Calculated properties

At the GGA-PBEsol level, V6FePd (Pm-3) shows a formation energy from the elements of -0.18 eV atom⁻¹.
At the GGA-PBE level, ordered Sn0.5Ge0.5 (Pmma, no. 51) shows a formation energy from the elements of 0.06 eV atom⁻¹.
According to PET-OMat-S (machine-learned potential), Li4AgCuBi2 (R3m, no. 160) has a formation energy from the elements of -0.31 eV atom⁻¹.
At the revPBE level, NbZr2W3N6 (P3m1, no. 156) (remark: doubtful: it includes the strain energy of another functional's geometry) shows a formation energy from the elements of -0.67 eV atom⁻¹.
According to r2SCAN meta-GGA, HfNb3O8 (Pmm2, no. 25) (remark: doubtful: it includes the strain energy of another functional's geometry) has a formation energy from the elements of -2.91 eV atom⁻¹.
According to RPBE, ordered Cd0.5Zn0.5Se0.5Te0.5 (P3m1, no. 156) has a formation energy from the elements of -0.51 eV atom⁻¹.
According to GGA-PBE, InAuO (P4/mmm, no. 123) has a formation energy from the elements of 0.05 eV atom⁻¹.
According to vdW-DF, MgCu2 (Fd-3m, no. 227) has a formation energy from the elements of -0.17 eV atom⁻¹. Experiment gives it a formation enthalpy of -38.09 kJ/mol, or -0.1316 eV/atom (calorimetry).
According to WC, MgSiN2 (P-6m2, no. 187) (remark: doubtful: it includes the strain energy of another functional's geometry) has a formation energy from the elements of -0.81 eV atom⁻¹.
At the vdW-DF-cx level, PtGe2Te3 (Immm, no. 71) shows a formation energy from the elements of -0.07 eV atom⁻¹.
According to GGA-PBE, ordered In0.5Al0.5N (P3m1, no. 156) has a formation energy from the elements of -0.53 eV atom⁻¹.
According to PET-OMat-S (machine-learned potential), IrCuAl (P3m1) has a formation energy from the elements of -0.24 eV atom⁻¹.
According to PET-OMat-S (machine-learned potential), ZnSnS2 (R-3m, no. 166) has a formation energy from the elements of -0.42 eV atom⁻¹.
At the GGA-PBEsol level, scheelite-type NaLaW2O8 (I-4, no. 82) (remark: doubtful: it includes the strain energy of another functional's geometry) shows a formation energy from the elements of -2.57 eV atom⁻¹.
According to SevenNet-l3i5 (machine-learned potential), WSe3 (P4/nmm) has a formation energy from the elements of 0.21 eV atom⁻¹.
At the GGA-PBE level, Pb2ZrSnO6 (Cm, no. 8) shows a formation energy from the elements of -1.95 eV atom⁻¹.
At the PET-MAD-S 1.6 (machine-learned potential) level, ordered Ge0.2Si0.8C (R3m, no. 160) (remark: doubtful: it includes the strain energy of another functional's geometry) shows a formation energy from the elements of 0.55 eV atom⁻¹.
According to GGA-PBEsol, AuInSn (F-43m) has a formation energy from the elements of -0.21 eV atom⁻¹.
At the DFT-LDA level, CuBiS2 (R-3m, no. 166) shows a formation energy from the elements of -0.26 eV atom⁻¹. Measurements on CuBiS2 (Pnma) find a formation enthalpy of -138.2 kJ/mol, or -0.3581 eV/atom (298 K, EMF).
According to LAK, Ag3Cu3GaSb (R3m, no. 160) (remark: doubtful: it includes the strain energy of another functional's geometry) has a formation energy from the elements of 0.18 eV atom⁻¹.
According to PET-OMat-S (machine-learned potential), SiSe2 (Ibam, no. 72) (remark: doubtful: it includes the strain energy of another functional's geometry) has a formation energy from the elements of -0.41 eV atom⁻¹. Experimentally, SiSe2 (Ibam) has a formation enthalpy of -180 kJ/mol, or -0.61 eV/atom (298 K, thermochemical tables).
At the GGA-PBEsol level, Hf3Nb3C2N4 (C2/m) (C2/m order with 50% unlike pairs) shows a formation energy from the elements of -1.39 eV atom⁻¹.
At the GGA-PBE level, InAlS3 (R-3) (remark: doubtful: it includes the strain energy of another functional's geometry) shows a formation energy from the elements of -0.76 eV atom⁻¹.
According to PET-MAD-S 1.6 (machine-learned potential), ordered AgGa0.5Al0.5Te2 (I-4, no. 82) has a formation energy from the elements of -0.40 eV atom⁻¹.